[PBEsol] orthorhombic CaAl2HfO6 [Imm2]: atomic volume = 9.9 Å³/atom
[PET-OMAD-S (machine-learned potential)] tetragonal magnesium oxide (MgO) [P42/mnm]: atomic volume = 12.5 Å³/atom; vs experiment: MgO (Fm-3m): volume 9.33 Å³/atom (diffraction)
[GFN1-xTB (tight binding)] In3GaN4 [P3m1]: atomic volume = 16.1 Å³/atom
[PBE] SnSiGe2 [R3m]: atomic volume = 25.8 Å³/atom
[PBEsol] monoclinic AgCu3As4S4 [Pm], under biaxial strain of -3% in the (001) plane: atomic volume = 19.2 Å³/atom
[PBEsol] Fe3MnPtNi [P4mm], -0.75% biaxial strain in the (001) plane (remark: doubtful): atomic volume = 11.5 Å³/atom
[WC] Fe3Al [Fm-3m], at 2.5 GPa: atomic volume = 11.3 Å³/atom
[GFN1-xTB (tight binding)] Si3C2Ge [P3m1], at 4 GPa: atomic volume = 14.5 Å³/atom
[r²SCAN] orthorhombic ordered Sr0.5Ca0.5CO3 [Pmc21], under biaxial strain of +0.75% in the (001) plane: atomic volume = 12.5 Å³/atom; vs experiment: unstrained Sr0.5Ca0.5CO3 (Pmc21): volume 12.24 Å³/atom (diffraction)
[PET-OMAD-S (machine-learned potential)] Si [I-43m], at 1 GPa: atomic volume = 21.7 Å³/atom; vs experiment: Si (Fd-3m) at ambient pressure: volume 20.02 Å³/atom (298 K, diffraction)
[PBEsol] rhombohedral ordered Hg0.4Zn0.6S0.8Se0.2 [R3m]: atomic volume = 22.3 Å³/atom
[GFN1-xTB (tight binding)] wurtzite aluminum arsenide: atomic volume = 21.7 Å³/atom; vs experiment: AlAs (F-43m): volume 22.67 Å³/atom (diffraction)